Computed values

When CaTi$_{2}$O$_{4}$ (space group Cmcm) (-1.6% strain applied along the [010] axis) is calculated with PET-OMat-S (machine-learned potential), the strain-induced change in total energy is 1.707 meV per atom and the σ$_{uniaxial}$ (tensile > 0) is -3.215 GPa.
We ran PBEsol on Fe$_{2}$Co$_{3}$Pt$_{3}$ (space group P-4m2) (+1.5% shear, axes [001] and [100]) and found that its calculated energy band gap is 0.00 eV.
Measurements on GaN (F-43m) find a highest zone-centre phonon of 552 cm⁻¹. We ran MACE-MPA-0 (machine-learned potential) on GaN (space group R-3m) (remark: without LO-TO splitting) and found that its maximum zone-center phonon frequency (no LO-TO splitting) is 474 cm^-1.
We ran PBEsol on Na$_{2}$NBr (space group P-6m2) and found that its formation enthalpy is -0.78 eV/atom.
We ran PET-MAD-S 1.6 (machine-learned potential) on B$_{2}$CS (space group R3m) ((11-20) biaxial strain, ε = +2.4%) and found that its strain-induced change in total energy is 12.70 meV per atom and its mean in-plane stress (negative in compression) is 8.750 GPa.
When MgMnOSe (space group Pm) is calculated with PBE, the formation enthalpy is -1.20 eV/atom.
When Hg$_{3}$S$_{2}$Se (space group P3m1) is calculated with PBEsol, the V/N is 26.7 Å3/atom.
We ran PBEsol on Bi$_{2}$FeAlO$_{6}$ (space group R3) ((0001) biaxial strain, ε = +2%) (remark: not the ground state) and found that its a-axis lattice constant is 5.598 angstrom, its unit cell dimension c is 13.42 angstrom, its theoretical density is 8.164 g/cm3, its ⟨d$_{NN}$⟩ is 2.013 angstrom, its minimum first-shell distance around Bi is 2.293 angstrom and its distance from bismuth to the furthest atom in its first coordination sphere is 2.509 angstrom.